Calculated properties

WF3 (C2/m), +1.6% (001) biaxial strain
functional: HSE06
calculated smallest direct gap: 1.101 eV

WO3 (Pbcn), 12 GPa
functional: PBEsol
calculated smallest direct gap: 1.642 eV
experimental value: WO3 (P21/c) at ambient pressure: smallest direct gap 3.5 eV (direct optical gap, photoelectrochemical)

ordered W0.75Mo0.25S0.75Se1.25 (P3m1)
functional: HSE06+D3(BJ)
calculated smallest direct gap: 1.520 eV

ordered Ga0.25Al0.75P0.5As0.5 (Amm2), 2 GPa
functional: TM
calculated smallest direct gap: 1.414 eV

CsSbCl6 (R-3), -1.2% (0001) biaxial strain
functional: LDA
calculated smallest direct gap: 1.509 eV

BTe (P-3m1)
functional: GW (G0W0@HSE06)
calculated smallest direct gap: 3.737 eV

Fr2CuAgTiSe4 (C222), using the Fr2CuAgTiTe4 cell parameters
functional: HSE06
calculated smallest direct gap: 2.683 eV

Ba2SrPbPt2O6 (Cm)
functional: B3PW91
calculated smallest direct gap: 2.615 eV

Mg5ZnS2Se2Te2 (P1)
functional: HSE06
calculated smallest direct gap: 2.678 eV

NaGeAs (P63mc)
functional: LDA
remark: doubtful: the gap is so narrow that the bands may be crossed or inverted
calculated smallest direct gap: 0.418 eV

Al4N3P (Cm)
functional: HSE06
calculated smallest direct gap: 1.300 eV

ScAlB2N4 (Pm)
functional: DD-RSH-CAM
calculated smallest direct gap: 4.211 eV

IF (Cmcm)
functional: MVS
calculated smallest direct gap: 1.544 eV

YIn2GaN4 (Pmm2)
functional: DD-PBE0
calculated smallest direct gap: 1.774 eV

BeHgZn2S4 (R3m), -0.75% uniaxial strain parallel to [1-100]
functional: HSE06
calculated smallest direct gap: 2.006 eV

In2Ga3AlP6 (P-4m2)
functional: DD-RSH-CAM
calculated smallest direct gap: 2.133 eV

chalcopyrite AgInSe2 (I-42d), -3% uniaxial strain along [110]
functional: r2SCAN
calculated smallest direct gap: 0.423 eV
experimental value: unstrained AgInSe2 (chalcopyrite, I-42d): band gap 1.24 eV

Y2O2Te (I4/mmm)
functional: LDA
calculated smallest direct gap: 2.163 eV

gamma-InSe (R3m), -2% uniaxial strain along [1-100]
functional: HSE06+D3
calculated smallest direct gap: 1.359 eV
energy relative to the unstrained cell: 2.360 meV/atom
uniaxial stress, positive in tension: -1.232 GPa
experimental value: unstrained InSe (rhombohedral, R3m): smallest direct gap 1.35 eV

Cu2In2Se3S (C2), at 4 GPa
functional: HSE06
calculated smallest direct gap: 1.103 eV
experimental value: CuInSe1.5S0.5 (alloy, I-42d): band gap 1.1 eV (film, 295 K, optical transmission)

SnCl3Br (Pmn21)
functional: HSE06+D3
calculated smallest direct gap: 4.606 eV

zinc-blende Si0.5Ge0.5, -1% (110) biaxial strain
functional: PBEsol
calculated smallest direct gap: 1.704 eV

AgCs2GaF6 (P-3m1), using the AgTl2GaF6 cell parameters
functional: LDA
calculated smallest direct gap: 3.054 eV

PbC2N2S2 (P-1)
functional: HSE06
calculated smallest direct gap: 3.905 eV